## CrMnAs2 (space group Pmn2_1, #31)
DFT (LDA) results
magnetization M: 0.70 μ_B/atom

## BeCu2F4 (space group I-42m, #121)
DFT (r2SCAN) results
median of the optical transition energies: 7.704 eV

## PtNb2S4Se2 (space group C2/m, #12), biaxial ε∥ = +1.2%, (010) plane
rVV10 results
electronic density of states near the Fermi level (within about 0.2 eV): 0.190 states/eV per atom
E_strain: 2.062 meV/atom
mean in-plane stress (negative in compression): 1.269 GPa

## La2AlTe (space group R-3m, #166)
DFT-PBEsol results
wavenumber of the lowest-lying optical phonon at the Brillouin zone centre (negative if imaginary): 94.86 cm⁻¹

## BaCaZnP2 (space group Cmc2_1, #36)
GLLB-SC results
computed Eg (direct): 1.634 eV

## Sn3P4 (space group P-43m, #215), biaxial ε∥ = +1.6%, (111) plane
DFT-PBEsol results
computed Eg (direct): 0.694 eV

## ordered In0.6Ga0.4Sb (space group C2/m, #12)
PET-MAD-S 1.6 (machine-learned potential) results
formation energy: 0.01 eV per atom

## Au7Ag (space group Fm-3m)
hybrid DFT (HSE06) results
volume: 17.6 Å3/atom

## Ti3Pt4 (space group I4/mmm), on the lattice of Ti3Cu4
DFT-PBEsol results
electronic density of states near the Fermi level (within about 0.2 eV): 0.734 states/eV per atom

## TaMoNiAl9 (space group R3, #146)
PET-OMat-S (machine-learned potential) results
formation energy: -0.21 eV per atom

## VW3Se5Te3 (space group P3m1)
PBEsol+SOC results
magnetization M: 0.07 μ_B/atom

## Co7Pd2 (space group P-62m, #189)
DFT-PBEsol results
elastic modulus C13: 129.3 GPa
elastic modulus C33: 381.3 GPa
elastic modulus C44: 38.72 GPa
largest on-site spin moment: 1.783 μB
Hill-averaged Poisson ratio: 0.380
longitudinal acoustic velocity (polycrystalline average): 5.440 km/s

## CaMg2Hf9O3 (space group P-3m1, #164)
DFT (r2SCAN) results
volume: 18.1 Å3/atom

## Na3ScCl6 (space group R-3, #148)
DFT-PBEsol results
elastic modulus C33: 38.84 GPa
elastic modulus C44: 12.88 GPa
Hill-averaged Poisson ratio: 0.306
longitudinal acoustic velocity (polycrystalline average): 4.141 km/s
polycrystalline shear wave velocity: 2.191 km/s
elastic Debye temperature θD: 251.0 K

## Ti3Cu4 (space group I4/mmm, #139), under uniaxial strain of -2.4% in the [001] direction
DFT-PBEsol results
electronic density of states near the Fermi level (within about 0.2 eV): 0.557 states/eV per atom
spin polarisation near the Fermi level: 3.86 %
largest on-site spin moment: 0.225 μB
E_strain: 4.085 meV/atom
uniaxial stress σ (positive in tension): -3.987 GPa
expt.: unstrained Ti3Cu4 (I4/mmm): ordered moment = 0.17 μB (single crystal, for Ti, 5 K, single-crystal neutron diffraction)

## Ca2SnS2Se2 (space group I4/mmm, #139)
OFR2 results
electronic density of states near the Fermi level (within about 0.2 eV): 0.322 states/eV per atom

## anatase (TiO2), (001) in-plane biaxial strain of -3%, no out-of-plane cell relaxation
DFT-PBEsol results
static dielectric constant: 31.8
expt.: unstrained TiO2 (anatase, I41/amd): static permittivity = 31 (298 K, at 1 MHz)

## MoRuCo (space group Amm2, #38), biaxial ε∥ = +1%, (001) plane
MACE-MPA-0 (machine-learned potential) results
E_strain: 3.628 meV/atom
mean in-plane stress (negative in compression): 4.258 GPa

## Zr4FeNiSb2 (space group Pm)
PBEsol+DMFT results
largest local d moment surviving at long times in the paramagnet: 0.335 μB
maximum short-time (τ = 0) d-shell moment: 1.806 μB
mass enhancement factor: 1.151

## Fe4CoNi2 (space group Fmm2, #42)
hybrid DFT (HSE06) results
remark: doubtful: it includes the strain energy of another functional's geometry
formation energy: -0.09 eV per atom

## ordered GaTe0.625Se0.375 (space group Pm, #6), Pm-ordered, unlike-pair fraction 47%
PBEsol+D3(BJ) results
remark: doubtful: it includes the strain energy of another functional's geometry
relative energy taking the Pm atomic ordering with 36% unlike-species pairs as zero: -8.730 meV/atom

## cubic CaSiO3 perovskite, pressure: 3 GPa
DFT (r2SCAN) results
CBM effective mass: 0.39 m_0

## Hf3Si3N8 (space group C2)
DFT (r2SCAN) results
volume: 11.6 Å3/atom

## TaNb2Ni2Al7 (space group Cm, #8), biaxial ε∥ = +2%, (100) plane
DFT (LDA) results
electronic density of states near the Fermi level (within about 0.4 eV): 0.641 states/eV per atom